AgAlGaS3Br [Pm], 2 + 2 superlattice by r2SCAN meta-GGA -> conduction-band effective mass 0.30 m0
Rb₂HfF₄Br₂ [C2/m] by PET-MAD-S 1.6+D3(BJ) (machine-learned potential) -> volume per atom 23.5 Å³/atom
BaHI [P4/nmm] by DFT-LDA -> conduction-band effective mass 0.43 m0
CaLaGa₄ [F4̄3m] by r2SCAN meta-GGA -> ΔHf -0.55 eV/atom
HfTiFe₈Zn₂ [P4̄m2], 1 + 1 superlattice by SevenNet-l3i5 (machine-learned potential) -> G_VRH 72.77 GPa, E_Hill 193.5 GPa, νH 0.330, polycrystalline longitudinal elastic wave velocity vl 5.696 km/s, shear sound speed (polycrystalline) 2.871 km/s, Debye temperature (elastic) 411.9 K
HfVSe₄ [P3̄m1] by rMS-RPBEl -> magnetic moment 0.18 μB per atom
Th₂CuAgAsPO₂ [Pmm2], 1 + 1 superlattice by SevenNet-l3i5 (machine-learned potential) -> volume per atom 17.3 Å³/atom
MnMoIr₆ [P3̄m1], 2 + 2 superlattice by TM -> N(E) within ~0.4 eV of EF 0.795 states/eV per atom, spin polarisation near the Fermi level 41.78 %, maximum local spin moment 3.060 μ_B
Rh₄Ni [I4/mmm] by GGA-PBEsol -> N(E) within ~0.4 eV of EF 1.511 states/eV per atom
Yb₂PdPtSb₂ [P4̄m2], 1 + 1 superlattice by SevenNet-l3i5 (machine-learned potential) -> ΔHf -0.94 eV/atom
VMoWSi3C6 [P3m1], 1 + 1 superlattice by DFT-LDA -> N(E) within ~0.4 eV of EF 0.444 states/eV per atom
TaPd [P4/nmm] by DFT-LDA -> N(E) within ~0.4 eV of EF 0.542 states/eV per atom
GeSe₂ (germanium diselenide) [I4̄2d] by r2SCAN+D3(BJ) -> median optical transition energy 5.027 eV
TiPt₂S₆ [R3̄] by r2SCAN+D3(BJ) -> volume per atom 19.2 Å³/atom
Cd₂Hg₂SeTe₃ [P3m1], 2 + 2 superlattice by SevenNet-l3i5+D3(BJ) (machine-learned potential) -> G_VRH 9.81 GPa, E_Hill 27.16 GPa, single-crystal elastic constant C11 52.28 GPa, single-crystal elastic constant C12 37.27 GPa, single-crystal elastic constant C13 26.88 GPa, single-crystal elastic constant C33 66.69 GPa
Si2Ge2N4SO [Cm], 1 + 1 superlattice by r2SCAN meta-GGA (remark: doubtful: two programs disagree under PBEsol) -> ΔHf -0.91 eV/atom
SrCaMgH₆ [P3̄m1], 2 + 2 superlattice by r2SCAN meta-GGA -> conduction-band effective mass 0.49 m0
RhSnPb [Cmce], 1 + 1 superlattice by GGA-PBEsol -> volume per atom 21.5 Å³/atom
Cd₄SSeTe₂ [I4̄] by PET-MAD-S 1.6+D3(BJ) (machine-learned potential) -> single-crystal elastic constant C44 20.25 GPa, ω_max(Γ) of the simulation cell 256.0 1/cm, νH 0.366, polycrystalline longitudinal elastic wave velocity vl 3.408 km/s, shear sound speed (polycrystalline) 1.568 km/s, Debye temperature (elastic) 168.6 K
K₂TaNbO₆ [R3m], 1 + 1 superlattice by HSE06 hybrid DFT -> volume per atom 12.8 Å³/atom
NiMoAs₂ [P6₃/mmc] by MACE-MPA-0 (machine-learned potential) -> ΔHf -0.28 eV/atom
B2 IrAl by GGA-PBEsol -> D_calc 13.62 g/cm³, ⟨dNN⟩ 2.589 Å, cell parameter a 2.989 Å, mean interatomic distance between iridium and its 8 nearest neighbouring atoms 2.589 Å [observed: density = 13.709 g/cm³ (X-ray), a = 2.987 Å (B2, Ir-rich, nominal 49 at.% Al, powder metallurgy alloy, XRD)]
WSTe, freestanding sheet, two layers, parallel, S over Te by DFT-LDA (remark: doubtful) -> electron affinity χ 3.28 eV
CaIrO3-type magnesium metagermanate by rigid-ion Morse (force field) -> volume per atom 9.4 Å³/atom [observed: MgGeO3 (C2/c): volume = 10.88 Å³/atom (293 K, diffraction)]
Cu3Sn [I4/mmm] by PBEsol+SOC -> calculated energy band gap 0.00 eV [observed: Cu3Sn (Cmcm): band gap = 0 eV (metallic, no gap)]
B19 TiAu by r2SCAN meta-GGA (remark: doubtful) -> G_VRH 54.98 GPa, E_Hill 146.6 GPa, νH 0.333, polycrystalline longitudinal elastic wave velocity vl 4.264 km/s, shear sound speed (polycrystalline) 2.135 km/s, Debye temperature (elastic) 278.1 K
Ta₄Nb₂Mo₃W₃ [R3̄m], 1 + 1 superlattice by r2SCAN meta-GGA -> calculated energy band gap 0.00 eV
Zn₂SiGeP₄ [Pc], 2 + 2 superlattice by BEEF-vdW (remark: doubtful: it includes the strain energy of another functional's geometry) -> ΔHf -0.16 eV/atom
Ca₃Zn [P4/mmm] by BEEF-vdW (remark: doubtful: it includes the strain energy of another functional's geometry) -> ΔHf -0.13 eV/atom
ordered Mo₀.₅W₀.₅Al₅ [P321], 2 + 2 superlattice by r2SCAN meta-GGA -> volume per atom 15.1 Å³/atom
ordered Ta₁.₅Nb₁.₅Pt [R32], 1 + 1 superlattice by r2SCAN meta-GGA -> volume per atom 17.3 Å³/atom
ZrTiTa₂Co₂ [Cmmm], 1 + 1 superlattice by r2SCAN meta-GGA -> volume per atom 15.7 Å³/atom